Simulation summary

Formula	Space group	System	lab value	Theory	Remark	Mean atomic volume [A^3/atom]
Pt$_4$PbBi$_2$Sb	Pmm2, No. 25	-1.5% biaxial strain in the (001) plane	-	SevenNet-l3i5 (machine-learned potential)	-	22.8
ZnMn	Pm$\bar{3}$m, No. 221	-	volume = 14.47 Å³/atom (diffraction)	DFT-PBE	-	13.4
Pd$_3$In$_4$	I4/mmm, No. 139	-	-	PET-OMat-S (machine-learned potential)	doubtful: it relaxed to a cell whose proportions differ from the given one's by over 8%	19.5
CsCl-type TiRu	-	+3.6% biaxial strain in the (111) plane	unstrained TiRu (Pm-3m): volume = 14.42 Å³/atom (diffraction)	DFT-PBE	-	15.2